First-principles data

Ga3AlP3Sb (Cm)
functional: PBEsol
average volume per atom: 22.1 Å³/atom

Cu2In2HfSnO8 (Imm2)
functional: MACE-MPA-0 (machine-learned potential)
average volume per atom: 13.3 Å³/atom

InGaNAs (P3m1)
functional: PET-OMAD-S (machine-learned potential)
average volume per atom: 18.9 Å³/atom

Sr4Hf2ZrSnO12 (P2/m)
functional: MACE-MPA-0 (machine-learned potential)
average volume per atom: 14.0 Å³/atom

WMoGeSi3 (Amm2)
functional: PET-MAD-S 1.6 (machine-learned potential)
average volume per atom: 13.7 Å³/atom

Si5GeN8 (Pm)
functional: PET-OMat-S (machine-learned potential)
average volume per atom: 10.9 Å³/atom

CuAl2-type CrSb2 (I4/mcm)
functional: MACE-MPA-0 (machine-learned potential)
average volume per atom: 21.0 Å³/atom
measured: CrSb2 (Pnnm): volume = 22.59 Å³/atom (diffraction)

Fe2Pt2NiPd (P1)
functional: EAM (force field)
average volume per atom: 12.9 Å³/atom

B20 MnSi (P213)
functional: PBEsol
average volume per atom: 11.2 Å³/atom
measured: volume = 11.82 Å³/atom (diffraction)

Mg2GeO4 (I-42d)
functional: MACE-MPA-0+D3(BJ) (machine-learned potential)
average volume per atom: 12.3 Å³/atom
measured: Mg2GeO4 (Fd-3m): volume = 10.01 Å³/atom (diffraction)

Ru2GeSi (P21)
functional: PET-OMat-S (machine-learned potential)
average volume per atom: 14.0 Å³/atom

TiTaSiGe (Cm)
functional: PET-OMat-S (machine-learned potential)
average volume per atom: 16.1 Å³/atom

Co2Ni3Cu (Cm)
functional: MACE-MPA-0 (machine-learned potential)
average volume per atom: 11.1 Å³/atom

wurtzite InN (P63mc)
functional: PET-MAD-S 1.6 (machine-learned potential)
average volume per atom: 15.5 Å³/atom
measured: volume = 15.39 Å³/atom (diffraction)

NaLiNb2O6 (R3m)
functional: MACE-MPA-0 (machine-learned potential)
average volume per atom: 13.1 Å³/atom

ilmenite-type MgSnO3 (R-3)
functional: PBE
average volume per atom: 12.0 Å³/atom

full-Heusler VMn2Si
functional: PBEsol
average volume per atom: 11.0 Å³/atom

HfZr2S3 (R32)
functional: PBE
average volume per atom: 17.6 Å³/atom

Cd3ZnSeS3 (Pmm2)
functional: PBE
average volume per atom: 25.3 Å³/atom

SnGeO4 (Cmmm)
functional: rigid-ion Morse (force field)
average volume per atom: 10.6 Å³/atom

Ti6BGaSi (P-6)
functional: PET-OMAD-S (machine-learned potential)
average volume per atom: 14.6 Å³/atom

chalcopyrite ZnGeP2 (I-42d)
functional: PBE
average volume per atom: 20.6 Å³/atom
measured: volume = 20.05 Å³/atom (diffraction)

LiAlO2 (P41212)
functional: PBEsol
average volume per atom: 10.4 Å³/atom
measured: volume = 10.52 Å³/atom (diffraction)

SiGe3C4 (Pm-3m)
functional: r2SCAN+rVV10
average volume per atom: 9.8 Å³/atom